MoVP2Br2 [P-6m2] was studied in DFT-LDA, where its volume per atom equals 20.0 A^3/atom.
Within GFN1-xTB (tight binding), 4H-carborundum ((0001) biaxial strain, ε = +0.5%) is found to have a volume per atom of 11.4 A^3/atom. Experiment gives unstrained SiC (R3m) a volume of 10.35 Å³/atom (diffraction).
PbSiGe2 [R3m] was studied in r²SCAN, where its volume per atom equals 26.3 A^3/atom.
HfPtSi [No. 62] was studied in GGA-PBEsol, where its volume per atom equals 15.8 A^3/atom. Experiment gives it a volume of 15.91 Å³/atom (diffraction).